Simulation summary

With r2SCAN+SOC, we obtain for Cd substituting for Al in MgLaPt4Al2 (R-3m) (1 in 8) (remark: doubtful: it includes the strain energy of another functional's geometry) an energy of substitution of 1.6 eV.

With HSE06 hybrid DFT, we obtain for ScPtAu (I4mm) a compression modulus of 141 GPa.

Calculations on Co on the Hg site in mercury telluride (P3₂21) (8.33% Co doping) with DFT (PBEsol) (remark: doubtful: the moment doesn't fit the electron count, so bands are partly filled on this k-mesh) yield a net magnetic moment of the simulation cell (spin only) of 2.841 Bohr magnetons and a maximum spin magnetic moment on a single atom of 1.851 Bohr magnetons.

With vdW-DF3-opt2, we obtain for a freestanding sheet of HfSbTe₄ (C2/m) (layer count 2) a density of electronic states g(E) within roughly 0.2 eV on either side of the Fermi level of 0.410 states/eV per atom.

Calculations on the (0001) surface of DyOF (R-3m) (6.3 Å film) with DFT (PBEsol) yield a density of electronic states g(E) within roughly 0.2 eV on either side of the Fermi level of 2.651 states/eV per atom, a DOS spin polarization near E_F of -100 % and a maximum spin magnetic moment on a single atom of 4.827 Bohr magnetons.

Calculations on Rb₂InBiCl₆ (R3) with r2SCAN meta-GGA yield an E_form of -1.6 eV/atom.

With r2SCAN+SOC, we obtain for neutral B in an interstitial position in Zr₃RuZn₂ (P3̄m1) (36-site supercell, all Δμ = 0 relative to the elemental phases) (remark: doubtful: it includes the strain energy of another functional's geometry) an E_form of 0.0 eV.

With r2SCAN+rVV10, we obtain for Cr₆AlP (Pm3̄) a density of electronic states g(E) within roughly 0.4 eV on either side of the Fermi level of 0.645 states/eV per atom.

Calculations on a neutral Nb interstitial in ZrNb₂Al (P4/mmm) (32-site supercell, all Δμ = 0 relative to the elemental phases) with PET-OMat-S (machine-learned potential) yield an E_form of 2.4 eV.

Calculations on a neutral Zn-on-Sn antisite defect (site 1 of 3) in Ca₂AgZn₃Sn₄ (P4̄m2) (supercell of 30 atoms) with r2SCAN+rVV10 yield a density of electronic states g(E) within roughly 0.4 eV on either side of the Fermi level of 0.274 states/eV per atom.

Calculations on the (11-20) surface of KPF6 (R-3) (14.6 Å film) with DFT (PBEsol) yield an ionization potential (IP) of 9.2 eV.

With optB88-vdW, we obtain for Bi on the Ti site (site 2 of 2) in Ti₃NTe (Cmcm) (site fraction 1/18) (remark: doubtful: it includes the strain energy of another functional's geometry) an energy of substitution of 3.5 eV.

With HSE06 hybrid DFT, we obtain for the (010) surface of Ga₂Al₃As₅ (Cm) (8.0 Å thick film) an electron affinity of 3.9 eV.

With r2SCAN+D3(BJ), we obtain for Ti on the Zr site in reidite (zirconium silicate) (I4₁/a) (site fraction 1/4) a theoretical maximum bandgap in the neighbourhood of the Fermi energy of 2.812 eV and a theoretical E_LUMO − E_HOMO of 2.812 eV. In the lab, undoped ZrSiO4 (I41/amd) shows a band gap of 7.1 eV (estimate from synchrotron-excited luminescence spectra).

Calculations on a neutral vacancy on the Nb sublattice (site 1 of 4) in TaNb₇N₅ (Amm2) (26-site supercell, all Δμ = 0 relative to the elemental phases) with r2SCAN+SOC (remark: doubtful: it includes the strain energy of another functional's geometry) yield an E_form of 2.6 eV.

Calculations on the (10-10) surface of Zr3Au3Cu2 (P-62m) (11.9 Å film) with r2SCAN+D3(BJ)-ATM yield a density of electronic states g(E) within roughly 0.2 eV on either side of the Fermi level of 0.882 states/eV per atom.